Task: estimate the LDA result for AlCuSTe (Cc).
Answer: mean atomic volume 21.8 Å³/atom

Task: estimate the rVV10 result for Pb5S5SnTe (P3m1) (-1% biaxial strain in the (11-20) plane).
Answer: mean atomic volume 28.9 Å³/atom

Task: estimate the r2SCAN+D3(BJ) result for β-As2Te3 (R-3m) (-1.5% uniaxial strain along [0001]).
Answer: mean atomic volume 27.8 Å³/atom
In the lab, unstrained As2Te3 (C2/m) shows a volume of 28.45 Å³/atom (diffraction).

Task: estimate the r2SCAN-L result for magnesium zinc cadmium selenide (Mg2ZnCdSe4) (Cm).
Answer: mean atomic volume 25.9 Å³/atom

Task: estimate the rev-vdW-DF2 result for copper gold oxide (CuAuO2) (R-3m).
Answer: mean atomic volume 14.4 Å³/atom

Task: estimate the PBEsol result for sodium yttrium oxide (Na3YO3) (Pm-3m).
Answer: mean atomic volume 14.2 Å³/atom

Q: What does r²SCAN give for CsF4KO2W (Cm) (+1.5% biaxial strain in the (001) plane)?
A: The mean atomic volume is 18.4 Å³/atom.

Task: estimate the HSE06 result for CdHgMgTe4Zn (Cm) (-3% biaxial strain in the (010) plane).
Answer: mean atomic volume 32.3 Å³/atom

Q: What does PBEsol give for As3In6PSb2 (P3m1)?
A: The mean atomic volume is 29.8 Å³/atom.

Task: estimate the PET-MAD-S 1.6 (machine-learned potential) result for Ta2ZnAl (Amm2) (+2% biaxial strain in the (001) plane).
Answer: mean atomic volume 16.5 Å³/atom

Task: estimate the r2SCAN+D3(BJ)-ATM result for barium hafnium zirconium oxide (Ba3HfZr2O9) (P-3m1).
Answer: mean atomic volume 14.7 Å³/atom

Q: What does PET-OMAD-S (machine-learned potential) give for indium aluminum antimonide (InAl4Sb5) (Imm2) (-1.5% biaxial strain in the (001) plane)?
A: The mean atomic volume is 29.7 Å³/atom.

Q: What does HISS give for Sr2CN2F2 (P-3m1) (+0.5% uniaxial strain along [1-100])?
A: The mean atomic volume is 16.8 Å³/atom.

Q: What does vdW-DF3-opt2 give for SSeTe2Zn4 (Cm)?
A: The mean atomic volume is 24.8 Å³/atom.

Q: What does PBEsol give for MgNOY (P4/mmm)?
A: The mean atomic volume is 12.5 Å³/atom.

Task: estimate the PBEsol result for magnesium zinc oxide (MgZnO2) (P-4m2).
Answer: mean atomic volume 11.8 Å³/atom

Task: estimate the PBEsol result for indium gallium aluminum antimonide (InGaAl2Sb4) (Cm).
Answer: mean atomic volume 30.3 Å³/atom

Task: estimate the PET-OMAD-S (machine-learned potential) result for MnP-type NiSi (Pnma).
Answer: mean atomic volume 11.8 Å³/atom
As measured, NiSi (Pnma) has a volume of 12.09 Å³/atom (diffraction).

Q: What does rVV10 give for MoS2Te6Ti2W (Cm)?
A: The mean atomic volume is 25.4 Å³/atom.

Q: What does PBEsol give for CSiSn2 (P3m1)?
A: The mean atomic volume is 21.1 Å³/atom.

Task: estimate the PBEsol result for the Co-Ni-Rh-Al compound CoNi2RhAl4 (Pmmm).
Answer: mean atomic volume 12.0 Å³/atom

Task: estimate the vdW-DF-cx result for the Ca-La-Pd compound CaLaPd (Cmcm).
Answer: mean atomic volume 30.0 Å³/atom

Task: estimate the SCAN+rVV10 result for BaLa2SnO6 (R3).
Answer: mean atomic volume 16.7 Å³/atom

Q: What does MACE-MPA-0 (machine-learned potential) give for the Hf-Ti-Mo-Pt compound HfTiMoPt (I4/mmm)?
A: The mean atomic volume is 17.0 Å³/atom.

Q: What does PBEsol give for the Mg-Pd-In compound Mg3Pd2In (P4/mmm)?
A: The mean atomic volume is 17.7 Å³/atom.

Q: What does optB88-vdW give for the Ta-Nb-W compound TaNbW2 (Fm-3m)?
A: The mean atomic volume is 17.0 Å³/atom.

Q: What does HISS give for ZrScRu2Co4C2 (I4/mmm) (remark: doubtful)?
A: The mean atomic volume is 12.2 Å³/atom.

Q: What does SCAN+rVV10 give for zirconium tin telluride (ZrSn2Te6) (R-3)?
A: The mean atomic volume is 31.6 Å³/atom.

Q: What does PBEsol give for Cu2AgAl3 (P4/mmm)?
A: The mean atomic volume is 14.1 Å³/atom.

Task: estimate the MACE-MPA-0+D3(BJ) (machine-learned potential) result for C2O3Sb (C2/m) (remark: doubtful: it relaxed to a cell whose proportions differ from the given one's by over 8%).
Answer: mean atomic volume 14.9 Å³/atom

Q: What does r2SCAN+rVV10 give for silver copper chloride (Ag3CuCl4) (I-42m)?
A: The mean atomic volume is 24.1 Å³/atom.

Q: What does MS0 give for Rh3Zn (Pm-3m)?
A: The mean atomic volume is 13.5 Å³/atom.